Calculated properties

| crystal | space group | system | method | theoretical band gap [eV] | measured |
|---|---|---|---|---|---|
| Hf<sub>2</sub>ZrO<sub>6</sub> | P-3m1 | - | HSE06@PBE | 5.53 | - |
| Sn<sub>2</sub>C<sub>3</sub>Si<sub>3</sub> | Cm | +0.75% [001] uniaxial strain | DFT-r2SCAN | 0.00 | - |
| B4 magnesium monoxide | - | +3% biaxial strain parallel to (11-20) | PBE0@PBE | 5.70 | unstrained MgO (Fm-3m): band gap = 7.7 eV (direct, optical) |
| PbSnO<sub>2</sub> | - | freestanding sheet, uniaxially strained in-plane by +1%, normal to a shortest lattice vector | WC | 2.49 | - |
| Cs2Pt3S2Se2 | Fmm2 | +2% biaxial strain in the (001) plane | DFT-r2SCAN | 1.69 | - |
| Mo<sub>3</sub>InTe<sub>3</sub> | P6<sub>3</sub>/m | +0.5% biaxial strain parallel to (11-20) | DFT-PBEsol | 0.00 | unstrained Mo3InTe3 (P63/m): band gap = 0 eV (a metal, no gap) |
| WSeTe | - | freestanding sheet | PW91 | 1.47 | - |
| Hf<sub>2</sub>GeSiO<sub>8</sub> | I-4 | -1.5% biaxial strain parallel to (110) | HSE06@PBE | 6.40 | - |
| ZnSbAsO | P4/nmm | at 12 GPa | DFT (LDA) | 0.00 | - |
| Ba<sub>2</sub>ZrTiO<sub>6</sub> | Fm-3m | -1% biaxial strain parallel to (001) | DFT-PBE | 2.43 | unstrained Ba2ZrTiO6 (alloy, Pm-3m): band gap = 3.3 eV (diffuse reflectance) |
| Ga<sub>4</sub>SeS<sub>3</sub> | P3m1 | biaxially strained by +1.5% in the (0001) plane, cell otherwise fixed | PBE0@PBE | 2.53 | - |
| Hg<sub>2</sub>Zn<sub>5</sub>S<sub>6</sub>Te | R3m | - | DFT (LDA) | 0.00 | - |
| CoZn | P-6m2 | +2.25% biaxial strain in the (0001) plane | DFT-PBE | 0.00 | - |
| GeSi4 | R3m | +0.75% biaxial strain in the (0001) plane | DFT-r2SCAN | 0.71 | Si0.8Ge0.2 (alloy, amorphous): optical gap = 1.62 eV (film, hydrogenated (a-Si1-xGex:H), glow discharge) |
| gamma-phosphorus(V) nitride | - | - | PBE0@PBE | 4.85 | P3N5 (amorphous): optical gap = 5.1 eV (film, approximate value) |
| In<sub>3</sub>PAs<sub>2</sub> | I-4m2 | - | DFT-HSE06 | 0.47 | In3PAs2 (alloy, F-43m): band gap = 0.7 eV (0 K, transmission edge and photoluminescence) |